* GaN (space group P63/mmc), started as P63/mmc: PBE theoretical bandgap 1.15 eV [experimental value: GaN (2H, P63mc): band gap = 3.39 eV (direct)]
* zinc-blende AlP (space group F-43m, #216), ε_biax = -1.2% in the (110) plane: PET-MAD-S 1.6 (machine-learned potential) strain-induced change in total energy 3.288 meV atom⁻¹, mean in-plane stress (negative in compression) -2.141 GPa
* ZnHg2CdS4 (space group Amm2, #38), ε_biax = +4.5% in the (100) plane: PET-OMAD-S+D3(BJ) (machine-learned potential) mean atomic volume 23.8 A^3/atom
* LaNbC2 (space group P4/mmm): r²SCAN mean atomic volume 15.0 A^3/atom
* Sn3MoS8 (space group R-3m, #166): PBE (remark: not the ground state) ΔE_f -0.37 eV atom⁻¹
* Sc2Ge2Te5 (space group P-3m1, #164): GW (G0W0 from PBE) theoretical smallest direct gap 1.129 eV
* Mn7FeNi8 (space group Fmmm): r²SCAN+rVV10 density of electronic states g(E) within roughly 0.4 eV on either side of the Fermi level 0.505 states/eV per atom, spin polarization near the Fermi level -40.85 %, maximum local spin moment 3.760 Bohr magnetons
* ordered Ta0.25Nb0.75N (space group R-3m, #166), under 3 GPa pressure: MACE-MPA-0 (machine-learned potential) mean atomic volume 10.9 A^3/atom
* NbSiC2 (space group P63mc): PET-OMAD-S (machine-learned potential) ΔE_f 0.11 eV atom⁻¹
* CoPtAl2 (space group P3m1): PBEsol spin polarization near the Fermi level -30.71 %
* VCs3O4 (space group I-42m, #121): PET-MAD-S 1.6 (machine-learned potential) mean atomic volume 25.7 A^3/atom
* CuSe (space group Cmcm, #63), ε_biax = +0.8% in the (001) plane: PET-OMAD-S (machine-learned potential) strain-induced change in total energy 1.402 meV atom⁻¹, mean in-plane stress (negative in compression) 1.452 GPa
* V3B2 (space group P4/mbm, #127), +3% [001]/[100] shear strain: BLYP density of electronic states g(E) within roughly 0.2 eV on either side of the Fermi level 0.361 states/eV per atom
* NbTaLi16P8O (space group R3, #146), +1.5% (0001) biaxial strain, out-of-plane dimension fixed: PBEsol strain-induced change in total energy 1.847 meV atom⁻¹, mean in-plane stress (negative in compression) 1.466 GPa
* InBAl2As4 (space group Pm, #6), -2.4% [100] uniaxial strain, lateral dimensions fixed: SevenNet-0 (machine-learned potential) strain-induced change in total energy 4.259 meV atom⁻¹, applied uniaxial stress (σ > 0 for tension) -2.543 GPa
* SnSSe (space group P3m1, #156), in the unit cell of GeSSe: PBE+D3(BJ) bulk modulus B 73 GPa
* fluorite-type CuAl2, under 5 GPa pressure: PBEsol density of electronic states g(E) within roughly 0.2 eV on either side of the Fermi level 0.274 states/eV per atom, mean Fermi velocity ⟨v_F⟩ 11.51 10⁵ m/s
* TiNbRu4Al2 (space group P4/mmm): PET-OMAD-S (machine-learned potential) single-crystal elastic constant C44 105.0 GPa, Voigt-Reuss-Hill Poisson ratio ν_VRH 0.278, speed of sound (longitudinal, polycrystalline) 6.399 km/s, S-wave velocity of the polycrystalline material 3.546 km/s, Debye temperature from elastic wave velocities 488.1 K
* HfGe2SiO8 (space group Pm, #6): PBEsol (remark: doubtful) direction-averaged hole mass m_h (harmonic mean) 1.588 mₑ
* TaYO4 (space group P-4m2, #115), under 4 GPa pressure: PBEsol mean atomic volume 11.0 A^3/atom [experimental value: TaYO4 (P2/c) at ambient pressure: volume = 12.25 Å³/atom (diffraction)]
* TaNbVN3 (space group P3m1), +2.4% biaxial strain in the (0001) plane: PBE strain-induced change in total energy 25.38 meV atom⁻¹, mean in-plane stress (negative in compression) 15.94 GPa
* tiemannite (HgSe), +2.4% (001) biaxial strain, out-of-plane dimension fixed: mBJ theoretical bandgap 0.00 eV [experimental value: unstrained HgSe (F-43m): band gap = 0.0 eV (zero-gap material)]
* PdAg2O2 (space group Immm, #71), ε_biax = +1.2% in the (001) plane: PBE a-axis length 3.081 Å, length of lattice vector b 4.620 Å, unit cell dimension c 10.07 Å, calculated density 8.202 g/cc, avg. NN distance r_NN 2.163 Å, shortest Pd nearest-neighbour distance 2.065 Å [experimental value: PdAg2O2 (Immm): a = 3.008, b = 4.555, c = 9.898 Å (diffraction, on the paper's own axes)]
* TiSn3S3Se5 (space group P3m1): r²SCAN+rVV10 theoretical bandgap 0.54 eV
* scheelite WSrO4, uniaxially strained by +1.2% along [001]: PET-MAD-S 1.6 (machine-learned potential) mean atomic volume 14.7 A^3/atom
* Ga3PBiSb (space group Cm, #8): PBEsol calculated density 6.005 g/cc, avg. NN distance r_NN 2.472 Å, a-axis length 13.95 Å, length of lattice vector b 4.202 Å, unit cell dimension c 5.956 Å, β angle of the conventional unit cell 115.3 deg
* Al5Cu3Pt2 (space group P4/mmm, #123), ε_biax = +0.75% in the (001) plane: r²SCAN mean atomic volume 13.7 A^3/atom
* Ti3ZrSi2Ge2 (space group Pm, #6), under 16 GPa pressure: LDA density of electronic states g(E) within roughly 0.2 eV on either side of the Fermi level 0.355 states/eV per atom
* AlMg (space group Fd-3m, #227): PBEsol density of electronic states g(E) within roughly 0.4 eV on either side of the Fermi level 0.430 states/eV per atom
* LiV2O4 (space group Fd-3m), -4.5% uniaxial strain along [001]: PBEsol density of electronic states g(E) within roughly 0.4 eV on either side of the Fermi level 0.648 states/eV per atom, spin polarization near the Fermi level 61.41 %, maximum local spin moment 0.908 Bohr magnetons, strain-induced change in total energy 8.694 meV atom⁻¹, applied uniaxial stress (σ > 0 for tension) -5.920 GPa
* MnLi6Cl8 (space group Fm-3m, #225): PBE ΔE_f -1.70 eV atom⁻¹
* ZrNiLi2S4 (space group P2/m, #10): PET-OMat-S (machine-learned potential) ΔE_f -1.13 eV atom⁻¹